Simulation summary

Formula & System & Theory & a-axis length [Å] & b [Å] & c [Å] & Density [g/cm^3] & ⟨d$_{NN}$⟩ [Å] & Minimum distance from In to its nearest neighbors [Å] & observed \\
\hline
monoclinic In$_2$Ge$_2$O$_7$ & external pressure of 1.5 GPa & r²SCAN & 6.690 & 8.795 & 4.939 & 5.694 & 1.814 & 2.120 & In2Ge2O7 (C2/m): a = 6.647, b = 8.773, c = 4.918 Å (300 K, X-ray diffraction, on the paper's own axes) \\